Calculations on Cd3Be2Se5 (R3m, no. 160) with HSE06 yield a formation energy of -0.71 eV/atom.
With PET-MAD-S 1.6+D3(BJ) (machine-learned potential), we obtain for CdZn3Se2Te2 (Cm) (+1.2% biaxial strain in the (001) plane) an energy relative to the unstrained cell of 1.853 meV/atom and a mean in-plane stress, positive in tension of 0.914 GPa.
With r2SCAN+D3(BJ), we obtain for BiYO2I2 (P4mm, no. 99) a volume of 24.1 Å³/atom.
Calculations on ZnSrF4 (I41/a, no. 88) with PET-MAD-S 1.6+D3(BJ) (machine-learned potential) yield a formation energy of -3.45 eV/atom.
Calculations on AlPt2HfCa (I-4m2, no. 119) with PET-OMAD-S (machine-learned potential) yield a bulk modulus of 111 GPa.
Calculations on Ti2NbSb (P4/mmm) with PBEsol yield a resistivity at 300 K of 25.7 μΩ cm.
Calculations on CsNaTe (P-6m2) with vdW-DF-cx (remark: without LO-TO splitting) yield a highest zone-center phonon of 188 cm-1.
Calculations on MgCa2BaSi2O8 (P-3, no. 147) with HSE06 (remark: without LO-TO splitting) yield a highest zone-center phonon of 1014 cm-1.
With r2SCAN+D3(BJ), we obtain for SiP (P-3m1, no. 164) (-1% (0001) biaxial strain) a calculated smallest direct gap of 2.290 eV. Experiment gives unstrained SiP (Cmc21) a band gap of 1.71 eV.
With PBEsol, we obtain for SnAgLu (P63mc, no. 186) (lattice parameters set to ScAgSn values) (remark: doubtful) a Drude plasma energy (along c) of 1.798 eV.
With TM, we obtain for PtNbTa (Fmmm, no. 69) (lattice parameters set to TaNbCo values) a density of states within about 0.2 eV of the Fermi level of 0.818 states/eV per atom.
With HISS, we obtain for AlY2Si2 (Immm, no. 71) (+1% (001) biaxial strain) (remark: without LO-TO splitting) a highest zone-center phonon of 383 cm-1.
With PET-OMat-S (machine-learned potential), we obtain for InAlB2As4 (Pmm2) a shear modulus (Hill average) of 48.11 GPa, a Young's modulus (Hill average) of 120.8 GPa, a Poisson's ratio (Hill average) of 0.256, a Vickers hardness (empirical estimate) of 7.265 GPa, a longitudinal speed of sound in a polycrystal of 5.481 km/s and a transverse speed of sound in a polycrystal of 3.139 km/s.
With HSE06+D3, we obtain for CClF3 (Cmc21) (at 2 GPa) a calculated smallest direct gap of 8.800 eV.
With SevenNet-l3i5 (machine-learned potential), we obtain for Ag3ZnPt4La2 (C222, no. 21) (-2% (100) biaxial strain) an energy relative to the unstrained cell of 8.175 meV/atom and a mean in-plane stress, positive in tension of -3.183 GPa.
Calculations on Cu3Nb (I4/mmm, no. 139) with LDA yield a volume of 12.5 Å³/atom.
Calculations on Mg2Ca6N (Fm-3m, no. 225) with SOGGA yield a density of states within about 0.2 eV of the Fermi level of 0.845 states/eV per atom.
Calculations on LaHBrI (P63mc, no. 186) with PET-MAD-S 1.6+D3(BJ) (machine-learned potential) yield an elastic constant C44 of 6.85 GPa and a Poisson's ratio (Hill average) of 0.240.
With rev-vdW-DF2, we obtain for LiCu3 (Pm-3m) (+3.6% shear strain between [110] and [001]) a lowest optical phonon at the zone centre (negative if imaginary) of 161.7 cm⁻¹.
With HSE06, we obtain for SnZrHfBa3O9 (P3m1, no. 156) a calculated smallest direct gap of 5.904 eV.
With AM05, we obtain for SnCdAsSb (I212121, no. 24) (remark: doubtful: it includes the strain energy of another functional's geometry) a formation energy of -0.04 eV/atom.
With rVV10, we obtain for TlSiS3 (P-31m, no. 162) ((0001)-plane biaxial strain: +1.5%, cell clamped out of plane) an energy relative to the unstrained cell of 3.539 meV/atom and a mean in-plane stress, positive in tension of 1.564 GPa.
Calculations on Co4IrNb (F-43m, no. 216) with PET-OMat-S (machine-learned potential) yield a volume of 12.4 Å³/atom.
Calculations on Sn2Al3RuY3 (P-62m, no. 189) with MACE-MPA-0 (machine-learned potential) yield a formation energy of -0.65 eV/atom.
Calculations on Ta2SiC (P63/mmc, no. 194) with HLE17 yield a density of states within about 0.2 eV of the Fermi level of 0.343 states/eV per atom.
With HSE06, we obtain for ZnMg4S3Se2 (R3m, no. 160) (-0.5% (0001) biaxial strain) a calculated band gap of 3.27 eV.
Calculations on LiAgGeO3 (P212121) with r2SCAN yield a volume of 12.4 Å³/atom.
With r2SCAN, we obtain for CsAlTe2 (I4/mcm) a formation energy of -0.98 eV/atom.
With PBEsol, we obtain for cubic perovskite SrFeO3 (Pm-3m) (+1.5% biaxial strain in the (110) plane) a density of states within about 0.2 eV of the Fermi level of 0.223 states/eV per atom, a spin polarisation near the Fermi level of -28.47 %, a largest spin moment on one atom of 2.740 μB, an energy relative to the unstrained cell of 5.290 meV/atom and a mean in-plane stress, positive in tension of 5.127 GPa. As measured, unstrained SrFeO3 (perovskite, Pm-3m) has an ordered moment of 2.7 μB (for Fe, 77 K, helical spin structure).
Calculations on Zn3PbTeSSe2 (Cm, no. 8) with PET-OMat-S (machine-learned potential) yield a volume of 26.8 Å³/atom.
With MACE-MPA-0+D3(BJ) (machine-learned potential), we obtain for GeBiTe3 (P-31m, no. 162) a shear modulus (Hill average) of 15.29 GPa, a Young's modulus (Hill average) of 39.65 GPa, an elastic constant C11 of 60.79 GPa, an elastic constant C12 of 18.99 GPa, an elastic constant C13 of 22.83 GPa and an elastic constant C33 of 43.94 GPa.
With r2SCAN, we obtain for BiIrSe (P213, no. 198) a lowest optical phonon at the zone centre (negative if imaginary) of 82.43 cm⁻¹, a mean lattice thermal conductivity at 300 K of 11.67 W/(m K) and a mean lattice thermal conductivity at 300 K with a single isotope of each element of 11.74 W/(m K).